## Ba₅Hf₃O₁₅Sb₂ (No. 129), spin-unpolarized
r2SCAN results
cell volume per atom: 14.9 Å³/atom

## BiSe₂Tl (No. 156)
r2SCAN+rVV10 results
cell volume per atom: 29.6 Å³/atom

## Ba₂Mg₂S₃Se (No. 12)
r2SCAN+rVV10 results
cell volume per atom: 26.9 Å³/atom

## BaPtSb (No. 187)
r2SCAN results
cell volume per atom: 29.9 Å³/atom

## Ag₂GeS₄Sr (No. 23)
r2SCAN results
cell volume per atom: 22.6 Å³/atom

## Cu₂S₂Tl (No. 139)
r2SCAN+rVV10 results
cell volume per atom: 18.7 Å³/atom
expt.: volume = 19.09 Å³/atom (diffraction)

## ZnGa2SnP4 (Pm)
HSE06 results
cell volume per atom: 21.6 Å³/atom

## MgNbO₆Ta (No. 14)
r2SCAN results
cell volume per atom: 11.3 Å³/atom

## I₂LaO₂Sb (No. 8)
r2SCAN+rVV10 results
cell volume per atom: 26.1 Å³/atom

## LiNb₃O₉Zn (No. 158)
r2SCAN results
cell volume per atom: 11.7 Å³/atom

## F₆SbTl (No. 148)
r2SCAN results
cell volume per atom: 16.1 Å³/atom

## CsUO3I (Cmcm)
r2SCAN results
cell volume per atom: 26.9 Å³/atom

## IrSi3As3 (Cm)
r2SCAN+rVV10 results
cell volume per atom: 18.4 Å³/atom

## Ba₃O₉W₂ (No. 166)
r2SCAN results
cell volume per atom: 14.2 Å³/atom
expt.: Ba3O9W2 (R-3c): volume = 14.77 Å³/atom (diffraction)

## AlHgS₂ (No. 55)
r2SCAN+rVV10 results
cell volume per atom: 23.2 Å³/atom

## Zr3Si2 (P4/mbm)
r2SCAN results
cell volume per atom: 18.7 Å³/atom

## CaN₃NbZr (No. 156)
r2SCAN results
cell volume per atom: 12.2 Å³/atom

## BaO₆SnSrTi (No. 25)
r2SCAN+rVV10 results
cell volume per atom: 13.0 Å³/atom

## Cs6MgC48 (P6/mmm)
r2SCAN results
cell volume per atom: 14.0 Å³/atom

## Pd₃SrZn₂ (No. 191)
r2SCAN results
cell volume per atom: 18.2 Å³/atom

## PbPd (No. 194)
PBEsol results
cell volume per atom: 21.5 Å³/atom

## BaH₂Mg₂Pb (No. 164)
r2SCAN results
cell volume per atom: 23.8 Å³/atom

## AuBa₃ (No. 71)
r2SCAN results
cell volume per atom: 54.8 Å³/atom

## B₂BiS₆Sc (No. 148)
r2SCAN+rVV10 results
cell volume per atom: 20.8 Å³/atom

## Cu₆HfSi₆Y₅ (No. 162)
r2SCAN results
cell volume per atom: 18.0 Å³/atom

## CaO₇P₂Sr (No. 5)
r2SCAN results
cell volume per atom: 13.8 Å³/atom

## CuI₄LiSr (No. 62)
r2SCAN+rVV10 results
cell volume per atom: 36.5 Å³/atom

## CdSc₂Se₄ (No. 227)
r2SCAN results
cell volume per atom: 25.6 Å³/atom

## rhombohedral SbI3 (R-3)
r2SCAN+D3 results
cell volume per atom: 41.7 Å³/atom
expt.: volume = 42.20 Å³/atom (diffraction)

## BaNiO2 (Cmcm)
r2SCAN+rVV10 results
cell volume per atom: 15.4 Å³/atom
expt.: volume = 15.58 Å³/atom (diffraction)

## GeI₄Sn (No. 10)
vdW-DF-cx results
cell volume per atom: 37.4 Å³/atom

## 1T-HfSe₂ (No. 164)
r2SCAN+D4 results
cell volume per atom: 25.7 Å³/atom